Computed values

At the DD-RSH-CAM with spin-orbit coupling level, Ca3GeO (Pnma) shows a computed band gap of 0.56 eV. Experimentally, Ca3GeO (Imma) has an optical gap of 0.8 eV (from a Tauc plot for a direct gap, at room temperature, by diffuse reflectance, on a pressed powder).
According to vdW-DF-cx, GeTe4Zr (Cmc2_1, No. 36) has a computed band gap of 0.14 eV. As measured, it has an optical gap of 0.5 eV (roughly, an indirect gap, at room temperature, from a Tauc plot, on bulk flakes).
According to HSE06+D3, Tl2S (thallium(I) sulfide) (P6_3/mmc, No. 194) has a computed band gap of 0.00 eV. As measured, Tl2S (R-3) has a band gap of 1.2 eV.
At the HSE06 hybrid DFT level, the palladium platinum arsenide Pd2PtAs (I-4, No. 82) shows a computed band gap of 0.00 eV.